Calculated properties

Within r2SCAN+D3(BJ)-ATM, Cs2F6NaTl in Fm-3m, no. 225 is found to have a calculated largest gap near EF of 4.419 eV and a calculated electronic gap between occupied and empty levels of 4.419 eV.
A Sb atom occupying a Si lattice site in Hf3O8Si in P-43m, no. 215 (1/4 substitution) was studied in DFT (PBEsol), where its calculated largest gap near EF equals 2.627 eV and its calculated electronic gap between occupied and empty levels equals 0.215 eV.
Within MS1, an Y atom occupying a Ba lattice site (8-fold site) in Ba6Ni5O15 in R32, no. 155 (1/6 substitution) is found to have a calculated largest gap near EF of 0.443 eV and a calculated electronic gap between occupied and empty levels of 0.443 eV.
Within DD-RSH-CAM, AsBr2Ca4P in P2/m, no. 10 (remark: doubtful: the k-points may have missed a band edge, or a crossing of bands) is found to have a calculated largest gap near EF of 2.498 eV and a calculated electronic gap between occupied and empty levels of 2.498 eV.
Within HSE06 hybrid DFT, a neutral O vacancy (next to 1 Mg and 5 Zn) in MgZnO2 in P2/m (32-atom cell) is found to have a calculated largest gap near EF of 2.505 eV and a calculated electronic gap between occupied and empty levels of 2.505 eV. As measured, MgZnO2 (alloy, P63mc) has a band gap of 4.5 eV (film).
Ca6HfS8 in Fm-3m was studied in r2SCAN0, where its calculated largest gap near EF equals 4.243 eV and its calculated electronic gap between occupied and empty levels equals 4.243 eV.
Within RS-DDH, a Na atom occupying a Li lattice site in FeLiO4Si in Pc, no. 7 (1/4 substitution) is found to have a calculated largest gap near EF of 5.351 eV, a calculated electronic gap between occupied and empty levels of 5.351 eV, a total magnetic moment per cell of 20 μ_B and a max. atomic spin moment ms of 4.027 μ_B.
Co substituting for Cu in Cu2MnSiSe4 in Pmn21 (1 in 8) was studied in HSE06 hybrid DFT, where its calculated largest gap near EF equals 1.598 eV, its calculated electronic gap between occupied and empty levels equals 1.598 eV, its total magnetic moment per cell equals 22 μ_B and its max. atomic spin moment ms equals 4.547 μ_B.
Within HSE06 hybrid DFT, Bi substituting for Sn in Na2CdSnBr6 in R3 (1 in 4) is found to have a calculated largest gap near EF of 2.505 eV and a calculated electronic gap between occupied and empty levels of 0.000 eV.
rock-salt GaN was studied in DD-r2SCANH, where its calculated largest gap near EF equals 2.136 eV and its calculated electronic gap between occupied and empty levels equals 2.136 eV. As measured, GaN (adamantine) has a band gap of 3.4 eV (300 K).
Within mBJ, a neutral P-on-Si antisite in AlSiP3 in Pnma (40-atom cell) is found to have a calculated largest gap near EF of 0.552 eV and a calculated electronic gap between occupied and empty levels of 0.000 eV.
A Na atom occupying a Mg lattice site in wurtzite MgSe in P63mc, no. 186 (1/18 substitution) was studied in DFT (PBEsol) (remark: doubtful: the moment doesn't fit the electron count, so bands are partly filled on this k-mesh), where its calculated largest gap near EF equals 2.452 eV and its calculated electronic gap between occupied and empty levels equals 0.000 eV. Experiment gives undoped MgSe (zinc blende, F-43m) a band gap of 4.05 eV (300 K).